Computed values

In experiments on Na3PS4 (P-421c), the volume is 21.44 Å³/atom (300 K, diffraction). When cubic Na$_3$PS$_4$ is calculated with r²SCAN, the mean atomic volume is 21.2 Å³/atom.

When LiAlC$_2$N$_4$ in C222, No. 21 is calculated with rev-vdW-DF2, the mean atomic volume is 12.6 Å³/atom.

When Nb2O5 (C2/c) is measured, the volume is 11.91 Å³/atom (diffraction). When Nb$_2$O$_5$ in C2, No. 5 is calculated with r²SCAN, the mean atomic volume is 11.4 Å³/atom.

We ran r2SCAN+rVV10 on Ba$_4$KP$_3$ in I4/mcm, No. 140 and found that its mean atomic volume is 33.6 Å³/atom.

As measured, LiIrIn2 (Fm-3m) has a volume of 16.88 Å³/atom (diffraction). When LiIrIn2 in Fm-3m is calculated with r²SCAN, the mean atomic volume is 17.0 Å³/atom.

When RbPdH4 in P4/mmm is calculated with r2SCAN+rVV10, the mean atomic volume is 11.6 Å³/atom.

We ran optB86b-vdW on TiIn$_2$O$_5$ in Imm2, No. 44 and found that its mean atomic volume is 13.5 Å³/atom.

When SrZnAsP in Imm2 is calculated with r²SCAN, the mean atomic volume is 22.0 Å³/atom.

When NZP-type RbZr$_2$As$_3$O$_{12}$ is calculated with r²SCAN, the mean atomic volume is 16.5 Å³/atom.

We ran r²SCAN on LaCN$_2$F in P6$_3$/mmc, No. 194 and found that its mean atomic volume is 15.5 Å³/atom.

When VTiN$_3$ in Cc, No. 9 is calculated with r²SCAN, the mean atomic volume is 14.9 Å³/atom.

When CoLaGe$_2$ in Cmcm, No. 63 is calculated with r²SCAN, the mean atomic volume is 19.4 Å³/atom.